* AsBrCaMg (space group Pmm2), at 2 GPa: r2SCANh theoretical lowest direct bandgap 0.268 eV
* AlAs2Sb (space group P3m1): DFT-PBEsol E_form 0.03 eV atom⁻¹
* LaO6Sc2Y (space group P-3m1), -1.5% biaxial strain in the (0001) plane: DFT-PBE strain-induced change in total energy 5.129 meV atom⁻¹, direction-averaged in-plane stress σip (positive for tension) -3.752 GPa
* BaHf2O6Sr (space group Fm-3m): DFT-PBEsol (remark: without LO-TO splitting) maximum zone-center phonon frequency (no LO-TO splitting) 841 1/cm
* MoN2Ru (space group R-3m), at 2 GPa: r2SCAN+rVV10 theoretical Eg 0.00 eV
* WMo2 (space group P-3m1): DFT (LDA) volume 15.1 A^3/atom
* AuCu3OS (space group R3m): GW (G0W0@PBE) theoretical Eg 1.76 eV
* YCd2 (space group P6/mmm), +1.5% biaxial strain in the (11-20) plane: PW91 mean density of states in a window of roughly ±0.2 eV centred on EF 0.752 states/eV per atom, mean carrier speed at the Fermi energy 5.118 10⁵ m/s
* RuCoSi2 (space group P4/mmm), at 3 GPa: PW91 volume 11.7 A^3/atom
* zinc arsenide (space group Ia-3), +2% biaxial strain in the (001) plane: B3LYP (remark: doubtful: the step to a band edge, which was taken from another method's bands, may not hold here) theoretical lowest direct bandgap 0.602 eV; vs experiment: unstrained Zn3As2 (I41/acd): band gap 1.0 eV
* CNTi2 (space group P4/mmm), at 2 GPa: SevenNet-0 (machine-learned potential) (remark: without LO-TO splitting) maximum zone-center phonon frequency (no LO-TO splitting) 546 1/cm
* ordered GaP0.25As0.75 (space group Amm2), -1.5% biaxial strain in the (001) plane: PET-OMat-S (machine-learned potential) (remark: without LO-TO splitting) maximum zone-center phonon frequency (no LO-TO splitting) 330 1/cm
* arsenic selenide, isolated sheet, +1.6% uniaxial strain along a shortest lattice vector: DFT-r2SCAN (remark: doubtful: it relaxed to a cell whose proportions differ from the given one's by over 8%) theoretical lowest direct bandgap 2.348 eV
* CoRu (space group Pm): DFT-r2SCAN (remark: doubtful: it includes the strain energy of another functional's geometry) E_form 0.23 eV atom⁻¹
* FeGeSc (space group P-62m), no spin: LAK mean density of states in a window of roughly ±0.4 eV centred on EF 0.405 states/eV per atom
* HgZn2O3 (space group R3): DFT-PBEsol volume 13.5 A^3/atom